## Zr$_{4}$GeSi in I422
HSE06 results
calculated band gap: 0.00 eV

## KMg$_{4}$SbBi$_{2}$ in P4/mmm, uniaxial [001] strain of +1.6%
PET-OMAD-S (machine-learned potential) results
remark: without LO-TO splitting
highest-frequency Γ mode without LO–TO splitting: 257 1/cm

## NaBr$_{3}$ in P$\bar{1}$
r2SCAN results
remark: doubtful
CBM effective mass: 0.34 m₀

## Al$_{3}$GaO$_{6}$ in Pc, +2% [010] uniaxial strain, lateral dimensions fixed
rSCAN results
calculated band gap: 5.05 eV
expt.: Al3GaO6 (alloy, R-3c): band gap 7.88 eV (film, XPS energy-loss onset)

## IrPb in Cmcm
AM05 results
N(E) within ~0.4 eV of E$_{F}$: 0.583 states/eV per atom

## InAl$_{4}$Sb$_{5}$ in Imm2
rev-vdW-DF2 results
remark: doubtful: it includes the strain energy of another functional's geometry
E$_{f}$: -0.14 eV per atom

## Bi2O2Se in I4/mmm, +3% biaxial strain in the (100) plane, other dimensions held
PET-OMat-S (machine-learned potential) results
E(ε) − E(0): 16.18 meV atom⁻¹
mean biaxial stress (tension positive): 4.279 GPa

## Na$_{2}$ZnSnSe$_{3}$S in Cm
r2SCAN results
mean separation ⟨d⟩ between sulfur and its 4 closest neighbors: 2.563 Å
mean separation ⟨d⟩ between selenium and its 4 closest neighbors: 2.672 Å